Simulation summary

(S2Cl2)(POCl3) (P1, triclinic); PBE+D3; density: 1.89 g/cm³
TcN (P6_3/mmc, hexagonal); r²SCAN; density: 9.70 g/cm³; energy above competing phases: 170 meV/atom; cohesive energy: 5.51 eV/atom; states at Fermi level: 0.63 per eV per atom
Zn2In2S5 (R3m, rhombohedral); r2SCAN+rVV10; volume: 21.8 Å³ per atom [experiment: volume 22.00 Å³/atom (diffraction)]
Cr2O5 (C2/c, monoclinic); r²SCAN; net magnetic moment: 0.29 μB per atom
Na2NiTiO4 (Pmma, orthorhombic); r²SCAN; density: 4.32 g/cm³; energy above competing phases: 20 meV/atom; cohesive energy: 5.13 eV/atom [experiment: Na2NiTiO4 (NaFeO2 type, R-3m): density 4.29 g/cm³ (X-ray density)]
ordered Hf0.75Ti0.25O (P-6m2, hexagonal); r²SCAN; shear modulus: 158 GPa; Young's modulus: 383 GPa
MnCrF6 (R-3, rhombohedral); r²SCAN; computed band gap: 0.78 eV
ZrCr2H2 (I-4); GGA-PBE; net magnetic moment: 0.00 μB per atom
Rb2CuO2 (I4/mmm); r²SCAN (remark: the magnetic order is undecided); net magnetic moment: 0.00 μB per atom
Ni3PdO4 (Pm-3m, cubic); r2SCAN+U; volume: 9.9 Å³ per atom
NaLi2NbO4 (I-42m, tetragonal); HSE06; computed least direct gap: 6.75 eV; density: 3.30 g/cm³; energy above competing phases: 31 meV/atom
TaSe2 (P6_3/mmc, hexagonal); vdW-DF-cx; net magnetic moment: 0.00 μB per atom
ScSbO4 (I4_1/a, tetragonal); r²SCAN; volume: 11.2 Å³ per atom
ordered KTe0.5S1.5 (Cc, monoclinic); HSEsol; volume: 30.6 Å³ per atom [experiment: KTe0.5S1.5 (P21/c): volume 31.75 Å³/atom (293 K, diffraction)]
rhombohedral KIO3 (R3m, rhombohedral); the RPA on formation and cohesion (on PBEsol's orbitals); formation energy by the RPA: -0.97 eV per atom; cohesive energy by the RPA: 2.78 eV per atom [experiment: KIO3 (P1): formation enthalpy -124.49 kcal/mol]
PrZn2 (Imma, orthorhombic); GGA-PBE; density: 6.84 g/cm³; energy above competing phases: -34 meV/atom; states at Fermi level: 0.87 per eV per atom
Sb2O5 (C2/c, monoclinic); HSE06; computed band gap: 2.33 eV [experiment: Sb2O5 (phase not stated): band gap 3.0 eV (anodic passive film on the metal)]
Na2Ni2O4I (P2/m, monoclinic), metal: Na; r²SCAN; reduction limit against Na: 2.53 V; capacity for Na of the first step of reduction: 34 mAh/g; oxidation limit against Na: 2.75 V; capacity for Na of the first step of oxidation: 76 mAh/g
KYBe2F8 (R32, rhombohedral); HSE06; formation energy: -3.62 eV per atom
BaSi2S5 (C2, monoclinic); HSE06; computed least direct gap: 3.63 eV
rhombohedral Ni3S2; GGA-PBEsol; density: 6.22 g/cm³; states at Fermi level: 0.38 per eV per atom [experiment: density 5.82 g/cm³ (heazlewoodite, directly measured, natural mineral)]
K3Sc2Bi3 (Pmmn, orthorhombic); HSE06; computed band gap: 0.98 eV
CoP (Pnma); r²SCAN; magnetisation μ0M in r2SCAN: 0.15 T
Li5In (C2/m, monoclinic); r²SCAN; computed band gap: 0.00 eV
CaMgTe2 (I-42d, tetragonal); HSEsol; formation energy: -1.27 eV per atom
SrF2 (P4/nmm); PBE0; net magnetic moment: 0.00 μB per atom
VReB (Ima2, orthorhombic); r²SCAN; volume: 10.9 Å³ per atom
GdCoC2 (Amm2); r2SCAN+rVV10; formation energy: -0.36 eV per atom
Mg2Cu (P6_222, hexagonal); r²SCAN; net magnetic moment: 0.00 μB per atom
ordered Cs0.5Rb0.5NiI3 (P6_3/mmc, hexagonal); r2SCAN+rVV10; net magnetic moment: 0.00 μB per atom
FeNbI7 (Cm); r2SCAN+U; volume: 45.1 Å³ per atom
Sr2MnInO5 (Ima2, orthorhombic); HSE06; computed least direct gap: 3.24 eV